DFT results

Q: What does GGA-PBEsol give for Ti2FeIr2PtAl2 (P-4m2) (remark: without LO-TO splitting)?
A: The maximum zone-center phonon frequency (no LO-TO splitting) is 373 cm⁻¹.

Q: What does r²SCAN give for Ag2ZnTiS3Te (Cm)?
A: The formation energy from the elements is -0.71 eV per atom.

Task: estimate the r2SCAN+D3(BJ) result for ordered Mo0.75W0.25S3 (P4).
Answer: orientationally averaged effective hole mass (harmonic average) 2.297 m₀ and largest normal-mode wavenumber at the simulation cell's Brillouin-zone center 565.4 cm⁻¹

Task: estimate the HSE06 result for Y3PdLiAg (I4/mmm).
Answer: formation energy from the elements -0.44 eV per atom

Q: What does PET-OMat-S (machine-learned potential) give for Ti3RhPt2 (P4/mmm) (remark: without LO-TO splitting)?
A: The maximum zone-center phonon frequency (no LO-TO splitting) is 257 cm⁻¹.

Q: What does SevenNet-0 (machine-learned potential) give for CaLa7Zn2 (Amm2)?
A: The B0 is 26 GPa.

Task: estimate the r²SCAN result for Hf2Se (P63/mmc).
Answer: bulk resistivity × MFP, c direction 56.84 10⁻¹⁶ Ω m²

Q: What does HSE06 give for SnPb5SiC (I-4) (remark: doubtful: the cell and its end members may not have kept one structure)?
A: The ΔE_mix vs. I-4 SnPb5Si2 and I-4 SnPb5C2 is 10.23 meV per atom.

Q: What does LDA give for Zr3N4 (R-3m) (under biaxial strain of -1.6% in the (0001) plane)?
A: The mean atomic volume is 11.7 Å^3/atom.
Measurements on unstrained Zr3N4 (I-43d) find a volume of 10.94 Å³/atom (diffraction).

Task: estimate the r²SCAN result for Ra2YSbO6 (Fm-3m) (remark: without LO-TO splitting).
Answer: maximum zone-center phonon frequency (no LO-TO splitting) 722 cm⁻¹

Task: estimate the WC result for Cu2GaAlS4 (I-4).
Answer: formation energy from the elements -0.75 eV per atom

Task: estimate the HSE06 result for In3PtSn8 (Pm-3m).
Answer: calculated energy band gap 0.00 eV

Q: What does GGA-PBEsol give for NaLi2BiI6 (R3) (under biaxial strain of +3% in the (0001) plane)?
A: The E_strain is 5.296 meV per atom and the average in-plane stress (tensile positive) is 0.788 GPa.

Q: What does mBEEF give for B2 NiAl (Pm-3m) (-1% uniaxial strain along [110])?
A: The electronic density of states near the Fermi level (within about 0.2 eV) is 0.392 states/eV per atom, the average vF is 7.352 10⁵ m/s, the E_strain is 1.105 meV per atom and the tension-positive uniaxial stress is -3.010 GPa.

Q: What does rev-vdW-DF2 give for Sr2CdBr6 (P-31m) (external pressure of 1.5 GPa)?
A: The minimum optical phonon frequency ω_min at the Γ point (imaginary modes negative) is -29.93 cm⁻¹.

Task: estimate the HISS result for SrZrP2O8 (C2/m).
Answer: calculated energy band gap 6.86 eV